First-principles data

LDA predicts that Ga4TeSe2S [P3m1, #156] has a computed max. energy gap near E_F of 0.350 eV and a computed HOMO-LUMO gap of 0.350 eV.

mBJ predicts that ScAl3N4 [Pm-3m, #221] has a computed max. energy gap near E_F of 3.162 eV and a computed HOMO-LUMO gap of 3.162 eV.

HSE06 predicts that a neutral H interstitial in rutile TiO2 [P42/mnm] (24-atom cell) has a computed max. energy gap near E_F of 3.483 eV and a computed HOMO-LUMO gap of 0.000 eV. Experimentally, undoped TiO2 (rutile, P42/mnm) has a band gap of 3.0 eV.

WC gives Na substituting for Li in LiBiCl6 [R-3] (1 in 4) a computed max. energy gap near E_F of 4.123 eV and a computed HOMO-LUMO gap of 0.799 eV.

PBE0@PBE gives Ga3PO7 [R3m] a computed max. energy gap near E_F of 6.337 eV and a computed HOMO-LUMO gap of 6.337 eV.

LDA predicts that perovskite caesium cadmium fluoride has a computed max. energy gap near E_F of 2.980 eV and a computed HOMO-LUMO gap of 2.980 eV.

HSE06 gives As substituting for O (next to 1 S) in a sheet of HfZrSeS3O2 (under -2% of biaxial strain in its plane, 25% As) a computed max. energy gap near E_F of 1.419 eV and a computed HOMO-LUMO gap of 0.000 eV.

r2SCAN predicts that a neutral Te-on-Zn antisite in Zn2Cd3S4Te [I-4m2] (30-atom cell) has a computed max. energy gap near E_F of 1.255 eV and a computed HOMO-LUMO gap of 1.255 eV.

rSCAN predicts that a neutral Cu interstitial in Ga5AlP6 [P1] (24-atom cell) has a computed max. energy gap near E_F of 0.940 eV and a computed HOMO-LUMO gap of 0.000 eV.

r2SCAN gives K2Mg2SbAs [C2/c, #15] a computed max. energy gap near E_F of 1.794 eV and a computed HOMO-LUMO gap of 1.794 eV.

PBEsol gives BaSrTi2O6 (BST 50/50) [Amm2, #38] a computed max. energy gap near E_F of 1.959 eV and a computed HOMO-LUMO gap of 1.959 eV. Measurements on Ba0.5Sr0.5TiO3 (alloy, Pm-3m) find an optical gap of 3.05 eV (film, spin-coated at 5500 rpm on Si(100), annealed 850 C, reflectance Tauc plot).

HSE06 predicts that a neutral O vacancy (site 2 of 8) in HfZrTi2O8 [Cm] (36-atom cell) has a computed max. energy gap near E_F of 3.213 eV and a computed HOMO-LUMO gap of 1.121 eV.

PBEsol predicts that lithium incorporated on the magnesium sublattice (Li_Mg) in CaMg2Bi2 [P-3m1, #164] (1 in 12) has a computed max. energy gap near E_F of 0.571 eV and a computed HOMO-LUMO gap of 0.000 eV.

PBE predicts that vanadium incorporated on the titanium sublattice in SrTiO3 (strontium titanium trioxide) [Cm, #8] (under +0.75% of biaxial strain in the (11-20) plane, 16.7% V) has a computed max. energy gap near E_F of 1.213 eV and a computed HOMO-LUMO gap of 0.110 eV. Measurements on undoped SrTiO3 (perovskite) find a band gap of 3.2 eV (indirect, approximate).

HSEsol predicts that Ag substituting for Mn in MnAl2O4 spinel [Fd-3m] (1 in 8) has a computed max. energy gap near E_F of 3.882 eV, a computed HOMO-LUMO gap of 0.432 eV, a total magnetization of the cell of 6 Bohr magnetons and a maximum local spin moment of 4.493 Bohr magnetons.

HSE06@PBE predicts that SnSiGeO6 [P1, #1] has a computed max. energy gap near E_F of 4.807 eV and a computed HOMO-LUMO gap of 4.807 eV.

r2SCAN gives Ge (germanium) [P43212, #96] a computed max. energy gap near E_F of 0.587 eV and a computed HOMO-LUMO gap of 0.587 eV.

PBE0@PBE predicts that a neutral oxygen-site vacancy (V_O) (site 2 of 6) in InGaAl2O6 [Cm, #8] (30-atom cell) has a computed max. energy gap near E_F of 2.821 eV and a computed HOMO-LUMO gap of 2.821 eV.

r2SCAN gives a neutral magnesium antisite on the zinc site (Mg_Zn) (site 5 of 5) in MgZn5O6 [P3m1, #156] (36-atom cell) a computed max. energy gap near E_F of 1.575 eV and a computed HOMO-LUMO gap of 1.575 eV.

HSE06@PBE gives selenium incorporated on the tellurium sublattice (Se_Te) in NiAs-type magnesium telluride (1 in 24) a computed max. energy gap near E_F of 1.552 eV and a computed HOMO-LUMO gap of 1.552 eV. Experimentally, undoped MgTe (phase not stated) has a band gap of 3.49 eV.

LDA gives Sc substituting for Ti in ZrTiO4 [I-4m2] (under -1% of biaxial strain in the (001) plane, 1 in 5) a computed max. energy gap near E_F of 2.715 eV and a computed HOMO-LUMO gap of 0.000 eV. Measurements on undoped ZrTiO4 (alloy, Pbcn) find a band gap of 3.65 eV (diffuse reflectance at room temperature).

HSE06@PBE gives a neutral O interstitial in K2TaNbO6 [Amm2] (30-atom cell) a computed max. energy gap near E_F of 3.859 eV and a computed HOMO-LUMO gap of 3.859 eV. In experiments on undoped KTa0.5Nb0.5O3 (alloy), the band gap is 3.6 eV.

PBE gives zinc incorporated on the aluminum sublattice (Zn_Al) (next to 3 As and 1 Sb) in Al2AsSb [R3m, #160] (1 in 16) a computed max. energy gap near E_F of 0.846 eV and a computed HOMO-LUMO gap of 0.000 eV.

PBE gives a 2D sheet of Ga2TeSe a computed max. energy gap near E_F of 1.249 eV and a computed HOMO-LUMO gap of 1.249 eV.